Simulation summary

tetragonal FeNi2Pt12 (space group I4/m, No. 87) | SevenNet-0 (machine-learned potential) | mean atomic volume 14.8 Å^3/atom
rhombohedral MgO6Sn2Zn (space group R3, No. 146) | MACE-MPA-0 (machine-learned potential) | mean atomic volume 11.6 Å^3/atom
cubic CoO6Sr2V (space group Fm-3m, No. 225) | DFT (LDA) | mean atomic volume 10.3 Å^3/atom
orthorhombic CdK2SiTe4 (space group Fmm2, No. 42), +2.25% biaxial strain in the (010) plane | DFT-PBEsol | mean atomic volume 32.6 Å^3/atom
monoclinic Ac2BiCs2Li4Sb3 (space group Cm, No. 8) | SOGGA | mean atomic volume 32.7 Å^3/atom
tetragonal Pd2Ti (space group I4/mmm, No. 139), at 10 GPa | MEAM (force field) | mean atomic volume 14.3 Å^3/atom
trigonal CoFe2 (space group P-3m1, No. 164), +2.4% biaxial strain in the (0001) plane | DFT-PBEsol | mean atomic volume 11.4 Å^3/atom
rhombohedral Fe6GaSi (space group R-3m, No. 166) | DFT (r2SCAN) | mean atomic volume 11.6 Å^3/atom
rhombohedral CCl6Ga4O (space group R3m, No. 160) | r2SCAN+rVV10 | mean atomic volume 24.8 Å^3/atom
rhombohedral tungsten disulfide | HSE06+D3 | mean atomic volume 18.0 Å^3/atom [expt.: volume = 17.74 Å³/atom (diffraction)]
triclinic C16H8F6O6S2 (space group P-1, No. 2), at 1 GPa | r2SCAN+D3(BJ) | mean atomic volume 10.4 Å^3/atom [expt.: C16H8F6O6S2 (P-1) at ambient pressure: volume = 11.34 Å³/atom (100 K, diffraction)]
monoclinic GaI4In2Rb (space group P2/m, No. 10) | DFT (r2SCAN) | mean atomic volume 43.1 Å^3/atom
tetragonal AlPt2Ti (space group P4/mmm, No. 123) | hybrid DFT (HSE06) | mean atomic volume 14.6 Å^3/atom
trigonal Cd2Pb3SnTe6 (space group P-3m1, No. 164), P-3m1 order with 17% unlike pairs | DFT-PBEsol | mean atomic volume 30.8 Å^3/atom
hexagonal SrO (strontium oxide) (space group P63/mmc, No. 194), +2% biaxial strain in the (11-20) plane | hybrid DFT (HSE06) | mean atomic volume 17.4 Å^3/atom [expt.: unstrained SrO (Fm-3m): volume = 14.99 Å³/atom (diffraction)]
Mg3Hg3Se5Te (space group P3m1) | DFT-PBEsol | mean atomic volume 28.6 Å^3/atom
TaNb10 (space group C2/m), at 10 GPa | DFT (r2SCAN) | mean atomic volume 17.1 Å^3/atom
TiMo5 (space group Cmmm) | EAM (force field) | mean atomic volume 15.9 Å^3/atom
CdSnCl6 (space group R-3) | DFT-PBEsol | mean atomic volume 24.5 Å^3/atom
trigonal Co6NiSn2Ta2 (space group P3m1, No. 156) | MACE-MPA-0 (machine-learned potential) | mean atomic volume 14.0 Å^3/atom
monoclinic CoCu3Ni4 (space group P2/m, No. 10), +2% biaxial strain in the (001) plane | PET-OMat-S (machine-learned potential) | mean atomic volume 11.4 Å^3/atom
trigonal As2Bi4Te3 (space group P-3m1, No. 164) | SevenNet-l3i5+D3(BJ) (machine-learned potential) | mean atomic volume 30.2 Å^3/atom
trigonal Bi3In4Ni5 (space group P3m1, No. 156) | DFT-PBEsol | mean atomic volume 19.8 Å^3/atom
Ga2Al4N3P3 (space group Cm), -2% biaxial strain in the (100) plane | DFT-PBEsol | mean atomic volume 14.6 Å^3/atom
monoclinic Co2NZr8 (space group C2/m, No. 12), +2.4% uniaxial strain along [010] | SevenNet-0 (machine-learned potential) | mean atomic volume 19.1 Å^3/atom
cubic Al3Au8Mg4Si (space group Pm-3m, No. 221) | DFT (r2SCAN) | mean atomic volume 16.7 Å^3/atom
triclinic Al2PSb (space group P1, No. 1) | DFT (r2SCAN) | mean atomic volume 24.6 Å^3/atom
tetragonal Ag2Cu2Ru3 (space group I4mm, No. 107) | SevenNet-0 (machine-learned potential) | mean atomic volume 14.4 Å^3/atom
CdSn4Se5 (space group R-3m) | DFT (r2SCAN) | mean atomic volume 26.5 Å^3/atom
orthorhombic Ge4HfMn3Zr (space group Fmm2, No. 42) | MACE-MPA-0 (machine-learned potential) | mean atomic volume 15.6 Å^3/atom
monoclinic Ag3Au2Mg2Pd5 (space group Cm, No. 8) | DFT (r2SCAN) | mean atomic volume 16.1 Å^3/atom
orthorhombic Ir10MoV (space group Imm2, No. 44) | DFT-PBEsol | mean atomic volume 14.0 Å^3/atom